Q: What does DFT-LDA give for a freestanding sheet of 2H-SnS<sub>2</sub> [P-3m1] (3 ML)?
A: The harmonic mean of the directional hole effective masses is 1.815 m0.

Q: What does DFT (PBE) give for a (11-20) slab of ordered Cd<sub>0.5</sub>Zn<sub>0.5</sub>S<sub>0.5</sub>Se<sub>0.5</sub> [P3m1] (d<sub>slab</sub> = 4.1 Å)?
A: The mean distance to the closest neighbouring atom is 2.363 Å, the slab thickness between the outermost nuclei is 2.420 Å and the smallest interatomic separation is 2.281 Å.

Q: What does DFT (PBEsol) give for Ba<sub>2</sub>ZrPbO<sub>6</sub> [Fm-3m]?
A: The calculated E<sub>gap</sub> is 2.25 eV.

Task: estimate the PET-OMat-S (machine-learned potential) result for GdYSb<sub>2</sub> [R-3m].
Answer: formation energy -1.17 eV atom⁻¹

Task: estimate the revPBE+D3(BJ) result for Bi2Te3-type In2Te3 [R-3m].
Answer: near-Fermi-level density of states (DOS, window half-width ≈ 0.2 eV) 0.261 states/eV per atom

Task: estimate the DFT-LDA result for a freestanding sheet of MoSeTe [P6<sub>3</sub>mc] (2 ML) (remark: doubtful).
Answer: ionization energy 4.50 eV

Task: estimate the DFT (PBEsol) result for Nb<sub>2</sub>Mo<sub>3</sub> [C2/m] (remark: without LO-TO splitting).
Answer: maximum zone-center phonon frequency (no LO-TO splitting) 252 cm-1

Q: What does DFT (PBEsol) give for a (110) slab of Fe<sub>2</sub>CoNiB<sub>2</sub> [Fmm2] (d<sub>slab</sub> = 5.3 Å)?
A: The surface energy per unit area is 2.87 J/m².

Task: estimate the rSCAN result for a (11-20) slab of GaAlNP [P3m1] (d<sub>slab</sub> = 5.3 Å).
Answer: calculated smallest direct gap 1.468 eV

Q: What does DFT (PBEsol) give for Sc<sub>2</sub>InN<sub>3</sub> [P4/mmm]?
A: The atomic volume is 11.7 Å^3/atom.

Task: estimate the MACE-MPA-0 (machine-learned potential) result for a neutral Re vacancy in hcp Re [P63/mmc] (36-atom cell, from the pure elements).
Answer: energy of formation 3.20 eV

Q: What does DFT (PBE) give for CrFeTe2 [P-3m1]?
A: The near-Fermi-level density of states (DOS, window half-width ≈ 0.2 eV) is 0.456 states/eV per atom, the mean Fermi velocity ⟨v<sub>F</sub>⟩ is 3.956 10⁵ m/s, the spin polarisation in the vicinity of the Fermi level is 76.97 % and the max. atomic spin moment m<sub>s</sub> is 3.593 Bohr magnetons.

Task: estimate the DFT (PBEsol) result for Fe<sub>5</sub>Co<sub>4</sub>Ni [Cmmm].
Answer: unit cell dimension a 3.941 Å, lattice parameter b 19.68 Å and unit cell dimension c 2.830 Å

Q: What does DFT (PBE) give for ordered Hf<sub>0.25</sub>Ti<sub>0.75</sub>O<sub>2</sub> [Cmmm]?
A: The calculated largest gap near E<sub>F</sub> is 1.983 eV and the calculated energy gap between occupied and unoccupied states is 1.983 eV.

Q: What does DFT (PBEsol) give for a neutral antimony monovacancy in a sheet of SnBiSbS<sub>4</sub> (simulation box of 28 atoms) (remark: doubtful)?
A: The work function φ is 5.51 eV.

Q: What does DFT (PBE) give for a (100) slab of FeB-type ZrGe (d<sub>slab</sub> = 10.6 Å)?
A: The surface energy per unit area is 2.00 J/m².

Task: estimate the DFT (PBE) result for RuIr<sub>3</sub> [Pm-3m] (remark: doubtful).
Answer: G<sub>VRH</sub> 232.2 GPa, Poisson's ratio ν<sub>H</sub> in the Hill approximation 0.224, polycrystalline longitudinal sound velocity 5.761 km/s, polycrystalline shear wave velocity 3.437 km/s and Debye temperature from elastic wave velocities 466.4 K

Q: What does PBE0@PBE give for a (010) slab of m-ZrO<sub>2</sub> (d<sub>slab</sub> = 7.8 Å)?
A: The calculated E<sub>gap</sub> is 4.19 eV.
In experiments on bulk ZrO2 (monoclinic, P21/c), the band gap is 5.83 eV (direct).

Q: What does DFT-LDA give for a (110) slab of inverse Heusler Mn<sub>2</sub>CoSi [F-43m] (d<sub>slab</sub> = 4.0 Å)?
A: The near-Fermi-level density of states (DOS, window half-width ≈ 0.2 eV) is 0.778 states/eV per atom, the spin polarisation in the vicinity of the Fermi level is -37.67 % and the max. atomic spin moment m<sub>s</sub> is 4.106 Bohr magnetons.

Task: estimate the r2SCAN meta-GGA result for B1 PbSe.
Answer: calculated smallest direct gap 0.672 eV
As measured, PbSe (Fm-3m) has a smallest direct gap of 0.29 eV (rocksalt, 300 K, direct).

Task: estimate the DFT (PBEsol) result for rock-salt KCl.
Answer: atomic volume 30.5 Å^3/atom
Experimentally, it has a volume of 31.08 Å³/atom (298 K, diffraction).

Task: estimate the DFT (PBEsol) result for the (100) surface of Th2Ga [I4/mcm] (11.2 Å film).
Answer: surface energy per unit area 1.64 J/m²

Q: What does DFT (PBEsol) give for CdZnSiO<sub>4</sub> [I2<sub>1</sub>2<sub>1</sub>2<sub>1</sub>]?
A: The atomic volume is 12.5 Å^3/atom.

Q: What does r2SCAN meta-GGA give for a hydrogen dopant on an oxygen site in fluorite ThO<sub>2</sub> (1 of 16 replaced)?
A: The unit cell dimension a is 5.602 Å, the average distance from the impurity site to the 4 nearest atoms is 2.453 Å and the relative change in volume per atom is 0.033 %.

Task: estimate the PET-OMat-S (machine-learned potential) result for rock-salt BaSe.
Answer: formation energy -2.05 eV atom⁻¹
Experimentally, it has a formation enthalpy of -89 kcal/mol, or -1.93 eV/atom (298.15 K).

Task: estimate the DFT (PBEsol) result for a neutral phosphorus monovacancy (site 1 of 2) in ordered GaP<sub>0.4</sub>As<sub>0.2</sub>Sb<sub>0.4</sub> [Cm] (30-atom cell, chemical potentials of the pure elements).
Answer: energy of formation 2.83 eV

Q: What does HSE06+D3(BJ) give for a neutral germanium monovacancy (site 1 of 4) in Ge<sub>2</sub>SiN<sub>4</sub> [Pm] (simulation box of 42 atoms)?
A: The calculated largest gap near E<sub>F</sub> is 1.673 eV, the calculated energy gap between occupied and unoccupied states is 1.531 eV, the cell spin magnetic moment is 4 Bohr magnetons and the max. atomic spin moment m<sub>s</sub> is 0.620 Bohr magnetons.

Task: estimate the DFT (PBEsol) result for a (001)-oriented slab of CuZr<sub>2</sub> (thickness ≈ 11 Å).
Answer: unit cell dimension a 3.187 Å, mean distance to the closest neighbouring atom 2.787 Å and z<sub>max</sub> − z<sub>min</sub> of the atomic positions 8.730 Å

Task: estimate the r2SCAN meta-GGA result for the (100) surface of TaW [Cmmm] (6.4 Å film).
Answer: work function φ 4.01 eV

Task: estimate the DFT (PBEsol) result for a (111) slab of Cs<sub>2</sub>SnI<sub>6</sub> double perovskite (d<sub>slab</sub> = 7.0 Å) (remark: doubtful: it includes the strain energy of another functional's geometry).
Answer: surface energy per unit area 0.05 J/m²

Q: What does WC give for a (10-10) slab of 4H-SiC [P6<sub>3</sub>mc] (10.7 Å layer with hydrogen surface passivation)?
A: The ionization energy is 4.97 eV.

Q: What does PET-OMAD-S (machine-learned potential) give for Ti<sub>2</sub>TaMo<sub>3</sub> [Cmmm]?
A: The bulk modulus K is 184 GPa.